First-principles data

Ta2Pt4Ni3 (C2/m)
functional: r²SCAN
lattice parameter a: 8.692 Å
cell parameter along the b axis: 3.842 Å
unit-cell edge length c: 8.046 Å
D_calc: 17.29 g/cc
mean nearest-neighbour (NN) spacing: 2.631 Å
∠(a, c) of the conventional cell: 109.6 degrees

triclinic C3 N6 Y2 (P1̄, triclinic), Rh_{Y}, substitution level 1/6
functional: r²SCAN
lattice parameter a: 3.662 Å
cell parameter along the b axis: 5.191 Å
unit-cell edge length c: 7.485 Å
relative variation of the volume per atom: -2.697 %

tetragonal Pd2 Ti1 (I4/mmm, tetragonal)
functional: r²SCAN
lattice parameter a: 3.248 Å
unit-cell edge length c: 8.693 Å
D_calc: 9.444 g/cc
mean nearest-neighbour (NN) spacing: 2.672 Å
mean interatomic distance between titanium and its 14 nearest neighbouring atoms: 2.880 Å
expt.: a = 3.24, c = 8.48 Å (MoSi2 type)

monoclinic ordered SiS₀.₅Se₁.₅ (Cm, monoclinic), As_{Se} (site 3 of 3), substitution level 1/18
functional: HSE06+D3
lattice parameter a: 11.97 Å
cell parameter along the b axis: 5.773 Å
unit-cell edge length c: 5.738 Å
mean dopant–neighbour distance over the 2 closest atoms: 2.351 Å
relative variation of the volume per atom: -0.320 %

IrCu2Al3 (P4/mmm)
functional: r²SCAN
lattice parameter a: 3.001 Å
unit-cell edge length c: 8.726 Å

trigonal At1 Co1 O6 Pb1 (P312, trigonal)
functional: r²SCAN
lattice parameter a: 5.175 Å
unit-cell edge length c: 5.418 Å

orthorhombic Al1 F5 Mn1 (Cmcm, orthorhombic), Ga_{Al}, substitution level 1/6
functional: r²SCAN
lattice parameter a: 3.612 Å
cell parameter along the b axis: 9.907 Å
unit-cell edge length c: 9.526 Å
mean dopant–neighbour distance over the 6 closest atoms: 1.874 Å
relative variation of the volume per atom: 1.191 %

tetragonal In1 Pt2 Pu2 (P4/mbm, tetragonal)
functional: GGA-PBEsol
remark: not the ground state
lattice parameter a: 7.553 Å
unit-cell edge length c: 3.775 Å

orthorhombic Al1 Ga5 P6 (Pmm2, orthorhombic), Si_{P} (site 1 of 4), substitution level 1/12
functional: r²SCAN
lattice parameter a: 3.873 Å
cell parameter along the b axis: 11.66 Å
unit-cell edge length c: 5.448 Å
mean dopant–neighbour distance over the 4 closest atoms: 2.397 Å
relative variation of the volume per atom: 0.944 %

trigonal Cd3 Mg1 S1 Te3 (P3m1, trigonal)
functional: HSE
lattice parameter a: 4.492 Å
unit-cell edge length c: 14.70 Å
D_calc: 5.018 g/cc
mean nearest-neighbour (NN) spacing: 2.715 Å
smallest interatomic separation: 2.544 Å

rhombohedral K1 P3 Zn4 (R3̄m, rhombohedral), Cu_{Zn} (4-fold site), substitution level 1/16
functional: r²SCAN
lattice parameter a: 4.004 Å
unit-cell edge length c: 33.99 Å
mean dopant–neighbour distance over the 4 closest atoms: 2.473 Å
relative variation of the volume per atom: -1.255 %

monoclinic N7 Nb1 Ti5 Zr1 (Cm, monoclinic), O_{N} (site 1 of 7), substitution level 1/21
functional: r²SCAN
lattice parameter a: 10.13 Å
cell parameter along the b axis: 3.055 Å
unit-cell edge length c: 9.161 Å
mean dopant–neighbour distance over the 6 closest atoms: 2.238 Å
relative variation of the volume per atom: 0.166 %

tetragonal Cu1 Fe2 Ni3 (P4/mmm, tetragonal)
functional: GGA-PBEsol
lattice parameter a: 2.481 Å
unit-cell edge length c: 10.50 Å
D_calc: 9.023 g/cc
mean nearest-neighbour (NN) spacing: 2.465 Å
mean interatomic distance between nickel and its 12 nearest neighbouring atoms: 2.479 Å

tetragonal Ag1 Ga1 Se2 (P4̄m2, tetragonal), Zn_{Ga}, substitution level 1/8
functional: r²SCAN
lattice parameter a: 3.956 Å
unit-cell edge length c: 6.320 Å
mean dopant–neighbour distance over the 4 closest atoms: 2.462 Å
relative variation of the volume per atom: -0.277 %

pyrochlore Mn₂Sb₂O₇
functional: r²SCAN
remark: not the ground state
lattice parameter a: 10.15 Å
expt.: a = 10.12 Å (X-ray powder diffraction)

PbFCl-type CaHCl (P4/nmm, tetragonal), Se_{Cl}, substitution level 1/16
functional: HSE
lattice parameter a: 3.811 Å
unit-cell edge length c: 7.090 Å
mean dopant–neighbour distance over the 9 closest atoms: 3.000 Å
relative variation of the volume per atom: 1.108 %